First-principles data

Crystal; Space group; Functional; Remark; Result; observed
Rb2KScF6; I4/m; HSE06; -; calculated bandgap 8.82 eV; -
GdTe2O5Cl; P4/mmm, tetragonal; r2SCAN+rVV10; -; "density 6.92 g/cm^3; energy relative to competing phases 77 meV/atom; cohesive energy 4.62 eV atom⁻¹"; -
Na6MgTiO4(N3)4; P2/m, monoclinic; r2SCANh; -; calculated bandgap 2.78 eV; -
CsNaCuS3; C2, monoclinic; r²SCAN; -; average volume per atom 30.0 A^3/atom; -
CeMgF6; R-3, rhombohedral; r²SCAN; -; "density 3.67 g/cm^3; energy relative to competing phases 36 meV/atom; cohesive energy 5.26 eV atom⁻¹"; -
Zn3TeO6; R-3, rhombohedral; PBE; -; "density 5.92 g/cm^3; energy relative to competing phases 23 meV/atom; cohesive energy 3.67 eV atom⁻¹"; -
Cs2NbOBr5; I4mm, tetragonal; r²SCAN; -; total magnetic moment per atom 0.00 μ_B/atom; -
Li5InO4; Fmmm, orthorhombic; r²SCAN; -; "density 3.49 g/cm^3; energy relative to competing phases 109 meV/atom; cohesive energy 4.03 eV atom⁻¹"; -
RbSi2As2; C2/m, monoclinic; r²SCAN; -; calculated bandgap 0.97 eV; -
Mg2Ga2S5; P-3m1, trigonal; vdW-DF3-opt2; -; total magnetic moment per atom 0.00 μ_B/atom; -
Au3InCl6; R-3, rhombohedral; HSEsol; -; ΔEf -0.61 eV atom⁻¹; -
Ba10LaVO13; P4mm, tetragonal; r2SCAN+U; -; total magnetic moment per atom 0.00 μ_B/atom; -
W8Re3C6; P-3m1, trigonal; r²SCAN; -; ΔEf -0.01 eV atom⁻¹; -
LaF3; Pmmn; HSE06; -; average volume per atom 13.7 A^3/atom; LaF3 (P-3c1): volume 13.80 Å³/atom (diffraction)
Mg2Ni2H; P4/mmm, tetragonal; r²SCAN; -; "density 4.81 g/cm^3; energy relative to competing phases 49 meV/atom; cohesive energy 3.16 eV atom⁻¹; density of states at the Fermi level 0.40 per eV per atom"; -
U2O2S; P-3m1, trigonal; r²SCAN; -; ΔEf -2.97 eV atom⁻¹; -
Cs2CaLuI6; P-6m2; r²SCAN; -; total magnetic moment per atom 0.00 μ_B/atom; -
CaTi2Ga4; I4/mmm, tetragonal; PBE; -; average volume per atom 18.1 A^3/atom; -
CaFe2O4-type NaMn2O4; -; r²SCAN; -; "maximum local moment m_max 3.15 μ_B; μ_0M_s 0.00 T; energetic preference for ferromagnetism over the lowest-lying alternative ordering -20 meV per magnetic atom"; -
Sr2MnReO6 double perovskite; -; r²SCAN; -; "density 6.73 g/cm^3; energy relative to competing phases 1 meV/atom; cohesive energy 5.64 eV atom⁻¹; density of states at the Fermi level 0.30 per eV per atom"; -
B3SeS4; Pm, monoclinic; HSE06+D3; -; "calculated minimum direct energy gap 2.29 eV; density 2.40 g/cm^3; energy relative to competing phases 29 meV/atom"; -
CsPrS2; P6_3/mmc, hexagonal; PBE; 4f moments left out; total magnetic moment per atom 0.00 μ_B/atom; -
VO(OH); Pc, monoclinic; r2SCAN+U; -; "degree of spin polarisation of a current flowing in the best direction 0.0 %; max. AM spin splitting 0.00 eV; average altermagnetic spin splitting 0.000 eV; energy of the lowest non-altermagnetic order relative to the lowest altermagnetic order -34.6 meV per magnetic atom"; -
Bi2HgF8; R-3m, rhombohedral; HSE06; -; calculated minimum direct energy gap 5.21 eV; -